Calculated properties

DFT (PBE) run on ordered Sc2In0.5Ga0.5 (space group P-6m2), (11-20) facet, d_slab = 5.0 Å finished: mean NN distance = 2.923 Å, height difference between the highest and lowest nuclei in the film = 3.161 Å, shortest interatomic contact = 2.863 Å
PBE+D3(BJ) run on rock-salt AgBr, (001) facet, d_slab = 11.7 Å finished: conduction band minimum below the vacuum level = 4.53 eV; vs observed: AgBr (Fm-3m): electron affinity 3.5 eV (p-type)
DFT (PBEsol) run on HgZn2SeTe2 (space group P3m1), neutral Hg-on-Te antisite (next to 4 Zn), periodic cell with 24 atoms finished: mean radial displacement of the defect's first coordination shell (positive outward) = 0.046 Å, maximum atomic displacement in the host lattice = 0.134 Å
DFT (r2SCAN) run on beta-PbO (space group Pbcm), neutral Cu interstitial, periodic cell with 32 atoms finished: calculated largest spacing between adjacent energy levels near the Fermi level = 1.695 eV, calculated energy of the lowest unoccupied state relative to the highest occupied state = 0.000 eV; vs observed: undoped PbO (Pbcm): band gap 2.7 eV (at an unstated temperature)
DFT (PBEsol) run on As3P (space group R-3m) finished: calculated Eg = 0.00 eV
DFT-LDA run on alpha-Ga, (010) facet, d_slab = 15.3 Å finished: DOS within ~0.2 eV of EF = 0.478 states/eV per atom
DFT (PBE) run on w-BN (space group P63mc), (11-20) surface, 12.8 Å film finished: conduction band minimum below the vacuum level = 2.67 eV; vs observed: BN (cubic, F-43m): electron affinity -0.3 eV
DFT (PBE) run on TiNbCN (space group P4/mmm), (110) facet, d_slab = 8.8 Å finished: calculated Eg = 0.00 eV
HSE06@PBE run on BiSbTe3, two-dimensional structure finished: calculated largest spacing between adjacent energy levels near the Fermi level = 1.188 eV, calculated energy of the lowest unoccupied state relative to the highest occupied state = 1.188 eV
DFT (PBE) run on hcp Cd, (0001) facet, d_slab = 10.6 Å finished: surface energy per unit area = 0.24 J/m^2; vs observed: Cd (phase not stated): mean surface energy 0.67 J/m² (573 K)
r2SCAN+rVV10 run on GeBi2Te4 (space group R-3m) finished: V/N = 32.6 Å3/atom; vs observed: volume 29.61 Å³/atom (diffraction)
DFT (PBE) run on Ga3P2As (space group P3m1) finished: V/N = 21.8 Å3/atom
rev-vdW-DF2 run on ordered W0.5Mo0.5Te2 (space group C2/m), two-dimensional structure, thickness 1 layer finished: ΔEf = -0.07 eV per atom
LDA (VWN) run on WC-type TaC (space group P-6m2) finished: DOS within ~0.4 eV of EF = 0.748 states/eV per atom
SevenNet-l3i5 (machine-learned potential) run on Li2NbBiO6 (space group R-3) finished: C44 = 72.90 GPa, Voigt-Reuss-Hill Poisson ratio ν_VRH = 0.273, longitudinal sound speed in the polycrystalline material = 5.957 km/s, polycrystalline shear wave velocity = 3.329 km/s, Debye temperature derived from elastic moduli = 485.5 K
DFT (PBE) run on AgGaS2, (110) film, about 8 Å thick (on the ordered crystal's own axes), with O for the outermost S finished: ionization potential = 5.59 eV
PBE+D3(BJ) run on Pb3SnI8 (space group P2/m), sheet, 2 layers finished: conduction band minimum below the vacuum level = 3.80 eV
DFT (PBEsol) run on CeRh2P2 (space group P4/nmm), (100) facet, d_slab = 8.2 Å finished: DOS within ~0.2 eV of EF = 1.184 states/eV per atom
DFT (PBE) run on Ir2Ni (space group P-3m1), (0001) surface, 12.8 Å film finished: vacuum work function = 5.54 eV
DFT (PBEsol) run on Sc4In3N7 (space group C2/m), Cd-on-In substitution (site 1 of 2), 1 out of 6 (remark: doubtful: it includes the strain energy of another functional's geometry) finished: energy of substitution = 1.49 eV
SevenNet-0 (machine-learned potential) run on ordered Mg0.5Zn0.5O (space group R-3m), neutral Mg-on-Zn antisite, 28-atom supercell, referenced to the pure elements finished: formation energy = -2.84 eV
DFT (PBEsol) run on hcp Mn (space group P63/mmc), (0001) surface, 16.1 Å film (remark: doubtful) finished: DOS within ~0.2 eV of EF = 1.131 states/eV per atom
DFT (PBEsol) run on Y2AlSnSi2 (space group C2/m), (010) surface, 6.2 Å film finished: vacuum work function = 3.76 eV
DFT (PBE) run on PtCoCu6 (space group P4/mmm) finished: maximum spin magnetic moment on a single atom = 1.535 Bohr magnetons
DFT (PBE) run on CoB4 (space group Pnnm), (010) facet, d_slab = 8.0 Å finished: vacuum work function = 5.47 eV
WC run on rhombohedral LaOF (space group R-3m) finished: V/N = 15.7 Å3/atom; vs observed: volume 15.96 Å³/atom (diffraction)
vdW-DF-C09 run on NaSc3HgSb2As2 (space group Cmm2) (remark: doubtful: it includes the strain energy of another functional's geometry) finished: ΔEf = -0.40 eV per atom
PET-MAD-S 1.6 (machine-learned potential) run on galena (PbS) (space group Fm-3m), neutral missing S atom, 32-atom simulation cell, Pb-rich chemical potentials finished: formation energy = 1.55 eV
optB86b-vdW run on ordered Zr0.5Ti0.5 (space group P-3m1), (10-10) facet, d_slab = 10.5 Å (remark: doubtful: it includes the strain energy of another functional's geometry) finished: surface energy per unit area = 1.93 J/m^2
DFT (PBE) run on NiGe, film with its surfaces parallel to the (001) planes, ca. 9 Å thick finished: vacuum work function = 4.46 eV
SevenNet-0 (machine-learned potential) run on Sn2PbHgSeTe3 (space group Amm2) finished: maximum zone-centre phonon frequency ω_max of the modelled cell = 123.7 cm^-1, ΔH_mix relative to Pb3HgSeTe3 (Amm2) and Sn3HgSeTe3 (Amm2) = 5.493 meV per atom
PBE0@PBE run on beta-InSe, neutral missing Se atom, 32-atom supercell at +1.5% (0001) epitaxial strain finished: calculated largest spacing between adjacent energy levels near the Fermi level = 1.308 eV, calculated energy of the lowest unoccupied state relative to the highest occupied state = 1.308 eV; vs observed: undoped InSe (P63/mmc): band gap 1.27 eV (300 K, optical absorption)